DFT results

compound  symmetry  case  method  remark  result  lab value
trigonal InSnSb  P3m1, no. 156  [0001] axis strained uniaxially by -0.75%  LAK  doubtful  mean Fermi velocity 7.412 10⁵ m/s  -
monoclinic BaCdB2O5  C2, no. 5  -  HSE06 hybrid DFT  -  computed smallest direct gap 4.912 eV  -
Ca2P2O7  C2/m  -  r2SCAN meta-GGA  -  volume 13.1 Å³ per atom  Ca2P2O7 (P41): volume = 12.27 Å³/atom (diffraction)
rhombohedral RbBaSrO6Cl  R3m, no. 160  -  DFT (PBEsol)  -  computed band gap 1.18 eV  -
tetragonal ZrFe2Si2  I4/mmm, no. 139  -  PBEsol+DMFT  -  largest lasting moment of a d shell in the paramagnet 0.284 μB; largest instantaneous moment of a d shell 1.669 μB; mass enhancement of the quasiparticles 1.359  -
Ge2Si  P-3m1  -  HSE06 hybrid DFT  -  computed band gap 1.01 eV  -
orthorhombic CrMoRu  Imma, no. 74  -  HSE06 hybrid DFT  -  longitudinal speed of sound in a polycrystal 6.625 km/s; transverse speed of sound in a polycrystal 3.452 km/s; elastic Debye temperature 482.3 K  -
trigonal NaSnAs  P3m1, no. 156  -  DFT-LDA  without LO-TO splitting  top optical phonon 223 cm⁻¹  -
trigonal GeSiCSn  P3m1, no. 156  at p = 5 GPa  HSE06 hybrid DFT  -  computed band gap 0.00 eV  -
orthorhombic Sr2PdO4  Cmmm, no. 65  -  r2SCAN meta-GGA  -  mean electron mass 1.86 electron masses  -
Mg2AuNi  P4/mmm  -  DFT (PBEsol)  -  volume 15.5 Å³ per atom  -
monoclinic TiMoS4  Pm, no. 6  -  r2SCAN+D3(BJ)  -  density of states within about 0.4 eV of the Fermi level 0.548 states/eV per atom  -
hexagonal Pt5In  P-62m, no. 189  -  r2SCAN meta-GGA  without LO-TO splitting  top optical phonon 175 cm⁻¹  -
half-Heusler HfPtGe  -  -  DFT-LDA  -  lowest optical phonon at the zone centre (negative if imaginary) 176.7 cm⁻¹  -
tetragonal NbTi2Mo5  I4/mmm, no. 139  -  r2SCAN+SOC  -  volume 15.9 Å³ per atom  -
trigonal HfNb3CN3  P3m1, no. 156  -  DFT (PBEsol)  -  density of states within about 0.2 eV of the Fermi level 0.401 states/eV per atom; shear modulus (Hill average) 171.0 GPa; Young's modulus (Hill average) 434.4 GPa; elastic constant C11 565.7 GPa; elastic constant C12 188.1 GPa; elastic constant C13 180.5 GPa  -